Computed values

tetragonal HfF4 (hafnium fluoride) (P4_2/m) was studied in r²SCAN, where its K0 equals 114 GPa. Within HSE, orthorhombic Cl (elemental chlorine) (Cmce) is found to have an average volume per atom of 36.5 Å³ per atom. In the lab, Cl (P42/ncm) shows a volume of 28.03 Å³/atom (diffraction).